Within HSE06@PBE, the (010) surface of InGaAlAs3 (Imm2, #44) (8.2 Å thick) is found to have an electron affinity χ of 3.75 eV.

Within DFT-LDA, an ultrathin sheet of cadmium chloride (R-3m, #166) (number of layers: 4) is found to have an electron affinity χ of 4.81 eV.

The (11-20) surface of In3AsSb2 (P3m1, #156) (9.0 Å thick) was studied in DFT (PBE), where its electron affinity χ equals 3.68 eV.

Within DFT-LDA, a sheet of CuI (P3m1) (3 layers) is found to have an electron affinity χ of 3.05 eV. Measurements on CuI (F-43m) find an electron affinity of 3 eV.

A sheet of PbHgTe2 (R3m) (3 layers) was studied in PBE+D3(BJ) (remark: doubtful), where its electron affinity χ equals 4.75 eV.

Within DFT-LDA, an ultrathin sheet of CdI2-type germanium diiodide (number of layers: 1) is found to have an electron affinity χ of 4.11 eV.

An ultrathin sheet of ordered MoS1.5Se0.5 (Pm, #6) (number of layers: 1) was studied in PBE+D3(BJ), where its electron affinity χ equals 4.04 eV.

The (10-10) surface of wurtzite gallium nitride (8.3 Å thick) was studied in RPBE, where its electron affinity χ equals 3.78 eV. Experiment gives it an electron affinity of 4.06 eV ((10-10) face, scanning tunnelling spectroscopy in vacuum).

Within DFT (PBE), the (110) surface of zinc-blende magnesium oxide (11.2 Å thick) is found to have an electron affinity χ of 2.46 eV. When MgO (Fm-3m) is measured, the electron affinity is 1.2 eV.

The (110) surface of Rb2SiF6 (Fm-3m) (12.2 Å film) was studied in r2SCAN meta-GGA, where its electron affinity χ equals 0.81 eV.

The (100) surface of ordered In0.75Ga0.25Te (I-42m, #121) (8.2 Å thick) was studied in DFT (PBE), where its electron affinity χ equals 4.28 eV.

Within DFT (PBEsol), the (11-20) surface of ordered Hg0.5Zn0.5Se (P3m1, #156) (6.2 Å thick) is found to have an electron affinity χ of 4.22 eV.